Li2BeSiO4 (space group Pc) by PBE => computed least direct gap 6.20 eV
beta-NaFeO2-type CdGeN₂ by r2SCAN => energy given off on taking up O2 5.26 eV per molecule, mass that the first step takes up as O2 15.0 %
tetragonal Pu₃Ga₄Al₅ (space group P4/mmm, #123) by r2SCAN => density 8.22 g/cm³, cohesive energy 3.67 eV/atom, states at Fermi level 0.72 per eV per atom
cubic V₆RuSi (space group Pm3̄, #200) by r2SCAN => density 6.91 g/cm³, cohesive energy 5.27 eV/atom, states at Fermi level 0.76 per eV per atom
hexagonal KLuHgF₆ (space group P6̄, #174) by HSE06 => computed band gap 5.3 eV
orthorhombic LuHfB₈ (space group Cmmm, #65) by r2SCAN => volume 9 Å³/atom
ThCr2Si2-type LaCo₂P₂ by r2SCAN (remark: the magnetic order is undecided) => largest atomic moment 0.70 μB, magnetisation 0.00 T, size of the spin polarisation at Fermi level 0.0 %, lead of parallel spins over the best other order -1 meV per magnetic atom; vs expt.: ordered moment 0.46 μB (single crystal, for Co, 2 K, spontaneous magnetisation per Co), saturation moment per atom 0.156 μB (tetragonal, magnetic measurement)
monoclinic IrOF₃ (space group Cc, #9) by a test of r2SCAN's magnetic order (no splitting calculated) => mean altermagnetic splitting in HSE06 0.000 eV